DFT results

| compound | symmetry | system | method | remark | result | experimental value |
|---|---|---|---|---|---|---|
| Ba3SrZr2Nb2O12 | R-3 | - | DFT (r2SCAN) | - | net moment 0.00 μB/atom | - |
| HgBe3Te4 | I-42m | - | r2SCAN+rVV10 | - | density 6.12 g/cm³; energy above competing phases 31 meV/atom; cohesive energy 3.16 eV/atom | - |
| cubic silver iodide | Fm-3m, No. 225 | - | r2SCAN+rVV10 | - | volume 27.9 Å³/atom | AgI (P6mm): volume = 34.45 Å³/atom (diffraction) |
| (20-1) monoclinic LaNi2In2 surface | C2/m, No. 12 | spin polarization neglected | DFT (PBEsol) | - | work function 3.39 eV | - |
| Nb2O5 | C2/c | - | hybrid DFT (HSE06) | - | energy of formation -2.75 eV/atom | Nb2O5 (phase not stated): formation enthalpy = -462.96 kcal/mol (298 K) |
| monoclinic Al2SnSe2S2 | C2/c, No. 15 | - | DFT (PBEsol) | - | energy of formation -0.80 eV/atom | - |
| triclinic Bi2Ni2Co6Sn11Te11 | P-1, No. 2 | - | DFT (r2SCAN) | - | shear modulus 48 GPa; Young's modulus 118 GPa | - |
| trigonal Co15IrPt56 | P-31m, No. 162 | - | DFT (r2SCAN) | - | bulk modulus 250 GPa | - |
| MnCl2 | P-3m1 | - | r2SCAN+rVV10 | - | largest atomic moment 4.44 μB; magnetisation 0.00 T; lead of parallel spins over the best other order -4 meV per magnetic atom | - |
| CaEu2Ag2 | P4/mbm | (201) surface | RPBE | - | adsorption energy of whole N2 in RPBE -1.76 eV | - |
| cubic LiSc7Zn8 | Pm-3m, No. 221 | - | DFT (r2SCAN) | - | volume 18.1 Å³/atom | - |
| (010) orthorhombic HgZn2O3 surface | Fdd2, No. 43 | - | DFT (r2SCAN) | - | ionization energy 5.70 eV | - |
| triclinic Hg5Cd11P32 | P1, No. 1 | - | hybrid DFT (HSE06) | - | theoretical band gap 1.11 eV | - |
| trigonal SrAlGeH | P3m1, No. 156 | - | hybrid DFT (HSE06) | - | theoretical band gap 1.22 eV | - |
| rhombohedral Sr3Bi4O13 | R3m, No. 160 | - | hybrid DFT (HSE06) | - | theoretical band gap 0.00 eV | - |
| trigonal RbNaCu2Te2 | P-3m1, No. 164 | hydrogen at an interstitial site | r2SCAN, against HSE06's band edges | - | defect's acceptor level, above the valence-band top 0.40 eV; defect's deepest level, from the nearer band edge 0.40 eV | - |
| CuMoSBr | P63/m | (10-10) surface, slab: large | RPBE | relaxed again to a volume 10% larger than its try's | adsorption energy of H by RPBE 0.05 eV | - |
| trigonal ZnTiTeO6 | P312, No. 149 | - | DFT (r2SCAN) | - | shear modulus 55 GPa; Young's modulus 147 GPa | - |
| tetragonal trivanadium heptoxide | I4/mmm, No. 139 | - | DFT (r2SCAN) | the magnetic order is undecided | largest atomic moment 0.82 μB; magnetisation 0.10 T; size of the spin polarisation at Fermi level 89 %; lead of parallel spins over the best other order 1 meV per magnetic atom | - |
| (100) tetragonal nickel(II) sulfide surface | P42/m, No. 84 | spin polarization neglected | DFT (r2SCAN) | - | surface energy 0.94 J/m2 | - |
| rhombohedral Ni8Zn3Ga3Sn10 | R3m, No. 160 | - | DFT (r2SCAN) | - | shear modulus 38 GPa; Young's modulus 102 GPa | - |
| (001) orthorhombic CsPt2Ge2 surface | Imma, No. 74 | - | DFT (r2SCAN) | - | work function 1.16 eV | - |
| (0001) trigonal CdP2Se3 surface | P3, No. 143 | - | DFT (r2SCAN) | - | surface energy 0.01 J/m2 | - |
| hexagonal Zr2CuN | P63/mmc, No. 194 | - | hybrid DFT (HSE06) | - | theoretical band gap 0.00 eV | - |
| G-phase Nb6Ni16Si7 | - | - | DFT (r2SCAN) | - | net moment 0.00 μB/atom | - |
| BaSO4 | Pnma | neutral Ba vacancy, Ba-rich | DFT (r2SCAN) | - | defect formation energy 12.43 eV | - |
| Zn24Be7SiTe32 | P-43m | - | HSEsol | - | volume 26.7 Å³/atom | - |
| monoclinic lanthanum chloromolybdate | P21/c, No. 14 | - | DFT (r2SCAN) | - | shear modulus 32 GPa; Young's modulus 83 GPa | - |
| orthorhombic cesium monoantimonide | P212121, No. 19 | - | hybrid DFT (HSE06) | - | theoretical band gap 1.11 eV | band gap = 0.8 eV |
| Sr3Rh2O9 | R-3c | - | DFT (r2SCAN) | - | density 5.70 g/cm³; energy above competing phases 17 meV/atom; cohesive energy 4.75 eV/atom | - |
| triclinic Mn3(SeO3)4 | P-1, No. 2 | scheme: MBD-FI, parts: layers | HSE06 without dispersion (on r2SCAN+U+rVV10's structures) | - | exfoliation energy in HSE06 without a dispersion term 1.8 meV/Å² | - |
| monoclinic RbAgHfSeS2 | P21/m, No. 11 | elements: metals | DFT (r2SCAN) | another defect is cheaper | energy of the cheapest swap of two unlike atoms 1.54 eV | - |